Computed values

1. FePtNi2 (F222, #22): HSE06 DOS within ~0.4 eV of EF 0.286 states/eV per atom, spin polarization near the Fermi level -34.88 %, highest spin magnetic moment among all atomic sites 3.572 μB
2. YSnAs2 (P4/mmm, #123): r²SCAN (remark: doubtful) DOS within ~0.4 eV of EF 0.288 states/eV per atom
3. Ni3Pd (Fmmm, #69): vdW-DF-cx DOS within ~0.4 eV of EF 1.523 states/eV per atom, spin polarization near the Fermi level -65.10 %, highest spin magnetic moment among all atomic sites 0.707 μB
4. HfZr4MoN6 (P3m1, #156): WC DOS within ~0.4 eV of EF 0.403 states/eV per atom
5. ThGeSe (I4/mmm, #139): rMS-RPBEl DOS within ~0.4 eV of EF 0.215 states/eV per atom
6. Rh3NiAl2 (P4/mmm, #123): r²SCAN DOS within ~0.4 eV of EF 0.496 states/eV per atom, spin polarization near the Fermi level -54.93 %, largest normal-mode wavenumber at the simulation cell's Brillouin-zone center 378.2 cm^-1, highest spin magnetic moment among all atomic sites 1.103 μB
7. TiAlCo2 (P4/mmm, #123): LDA DOS within ~0.4 eV of EF 0.780 states/eV per atom, spin polarization near the Fermi level 6.82 %, highest spin magnetic moment among all atomic sites 0.236 μB; vs experiment: TiAlCo2 (Fm-3m): ordered moment = 0.35 μB (for Co)
8. SrAuZnSi2 (F222, #22): r²SCAN+rVV10+SOC DOS within ~0.4 eV of EF 0.223 states/eV per atom
9. HfZrSn2S8 (C2/m, #12): optB86b-vdW DOS within ~0.4 eV of EF 0.166 states/eV per atom
10. Y3ZnHgIn (I4/mmm, #139): LDA DOS within ~0.4 eV of EF 0.816 states/eV per atom
11. Co2B (I4/mcm, #140): SCAN DOS within ~0.4 eV of EF 0.621 states/eV per atom, spin polarization near the Fermi level -57.82 %, highest spin magnetic moment among all atomic sites 1.396 μB; vs experiment: ordered moment = 0.8 μB (tetragonal CuAl2-type, for Co)
12. MnIr3 (P4/mmm, #123): WC (remark: not the ground state) DOS within ~0.4 eV of EF 0.997 states/eV per atom, highest spin magnetic moment among all atomic sites 2.264 μB
13. Ti3Zn6Si2Ge (C2/m, #12): HSE06 DOS within ~0.4 eV of EF 0.253 states/eV per atom, largest normal-mode wavenumber at the simulation cell's Brillouin-zone center 336.9 cm^-1, TiZn2Si–TiZn2Ge mixing energy (P4/mmm endmembers as reference) 1.199 meV per atom
14. Eu6STe5 (C2/m, #12): PBEsol DOS within ~0.4 eV of EF 2.992 states/eV per atom, spin polarization near the Fermi level 97.19 %, highest spin magnetic moment among all atomic sites 6.835 μB
15. AgCuZn2 (Pmmn, #59), keeping the PdCuZn2 lattice: PBEsol DOS within ~0.4 eV of EF 0.264 states/eV per atom
16. NbReMo2Se8 (Pmm2), +3% biaxial strain in the (010) plane, other dimensions held: HSE06 DOS within ~0.4 eV of EF 0.268 states/eV per atom
17. L21 HfPd2Al: PBEsol DOS within ~0.4 eV of EF 0.549 states/eV per atom
18. Mg2TaAlB8 (P6/mmm): HSE06 DOS within ~0.4 eV of EF 0.133 states/eV per atom, Hill-averaged shear modulus GH 157.1 GPa, Young's modulus E in the Hill approximation 372.1 GPa, elastic tensor component C11 602.9 GPa, elastic tensor component C12 69.13 GPa, elastic tensor component C13 18.29 GPa
19. CrB-type ScSi: PBEsol DOS within ~0.4 eV of EF 0.528 states/eV per atom
20. ordered NbAs0.125P0.875 (Cmm2, #35), ε_biax = +1.6% in the (010) plane, all other strains zero: HSE06 DOS within ~0.4 eV of EF 0.143 states/eV per atom, strain energy 11.06 meV per atom, average in-plane stress (tensile positive) 6.729 GPa
21. ScTiZr6Cu4 (I4mm), +1.2% biaxial strain in the (001) plane: BEEF-vdW DOS within ~0.4 eV of EF 0.777 states/eV per atom
22. Hf5Mo (Cmmm, #65): PBEsol DOS within ~0.4 eV of EF 1.087 states/eV per atom
23. B2 InPd: HSE06 (remark: doubtful) DOS within ~0.4 eV of EF 0.315 states/eV per atom
24. Y2ScPt6Pd3 (C2/m, #12): SOGGA11 DOS within ~0.4 eV of EF 0.700 states/eV per atom
25. Ir4Ni2AlIn5 (I4/mmm, #139): r²SCAN-L DOS within ~0.4 eV of EF 0.350 states/eV per atom
26. V2Cu3Pd3 (C222): WC (remark: not the ground state) DOS within ~0.4 eV of EF 0.939 states/eV per atom, spin polarization near the Fermi level 39.89 %, highest spin magnetic moment among all atomic sites 0.887 μB
27. HfZrTa2N2 (Imma, #74): r²SCAN+SOC DOS within ~0.4 eV of EF 0.424 states/eV per atom, ZrTaN–HfTaN mixing energy (P4/nmm endmembers as reference) 1.318 meV per atom
28. Cd6SSeTe4 (P3m1, #156): vdW-DF-cx DOS within ~0.4 eV of EF 0.382 states/eV per atom
29. Ti4NbVSi4 (P4/m): PBEsol DOS within ~0.4 eV of EF 0.562 states/eV per atom, Hill-averaged shear modulus GH 111.3 GPa, Young's modulus E in the Hill approximation 273.6 GPa, largest normal-mode wavenumber at the simulation cell's Brillouin-zone center 476.2 cm^-1, Ti2NbSi2–Ti2VSi2 mixing energy (P4/mbm endmembers as reference) 6.955 meV per atom, Poisson's ratio (Hill) 0.229
30. ZrTi2Pd3Zn6 (Imm2, #44): PBEsol DOS within ~0.4 eV of EF 0.466 states/eV per atom, Hill-averaged shear modulus GH 36.28 GPa, Young's modulus E in the Hill approximation 100.4 GPa, largest normal-mode wavenumber at the simulation cell's Brillouin-zone center 262.7 cm^-1, TiPdZn2–ZrPdZn2 mixing energy (F-43m endmembers as reference) 1.866 meV per atom, Poisson's ratio (Hill) 0.383
31. Ti6CN5 (P-3m1): mBEEF DOS within ~0.4 eV of EF 0.372 states/eV per atom
32. Sr4Au4BiSb3 (P-43m, #215): r²SCAN+SOC DOS within ~0.4 eV of EF 0.118 states/eV per atom